Crystal  Space group  Case  Method  Remark  Result  measured
Bi2Cr2O7  Fd-3m  -  DFT-r2SCAN  -  net magnetization 0.69 μ_B/atom  -
Ni<sub>3</sub>Si<sub>5</sub>P  P3m1  -  SevenNet-0 (machine-learned potential)  -  formation energy per atom -0.35 eV atom⁻¹  -
SnSrTi2O6  P4mm  -  MACE-MPA-0 (machine-learned potential)  doubtful: it relaxed to a cell whose proportions differ from the given one's by over 8%  lowest ω<sub>opt</sub>(Γ) (< 0 if imaginary) -56.53 cm^-1  -
CsCl-type TlCa  -  +2.25% shear strain between [001] and [110]  PBE+D3(BJ)  -  lowest ω<sub>opt</sub>(Γ) (< 0 if imaginary) 131.5 cm^-1  -
Au<sub>7</sub>Pd  Cmmm  -2% uniaxial strain along [100]  DFT-PBEsol  -  distance from Au to its farthest first-shell neighbor 2.915 Å; average Poisson strain 0.882 %  -
silver monoiodide (AgI)  F-43m  +3% biaxial strain in the (001) plane  DFT-PBE  doubtful  static relative permittivity 7.7  unstrained AgI (sphalerite, F-43m): static permittivity 10
CdZnSe2  P3m1  +1% biaxial strain in the (0001) plane, other dimensions held  DFT-PBEsol  without LO-TO splitting  highest optical phonon frequency at Γ 205 cm^-1  -
xanthoconite (silver orthothioarsenite)  -  -2% uniaxial strain along [001]  HSE06@PBE  -  calculated minimum direct energy gap 2.783 eV  unstrained Ag3AsS3 (R3c): smallest direct gap 2.17 eV (optical absorption)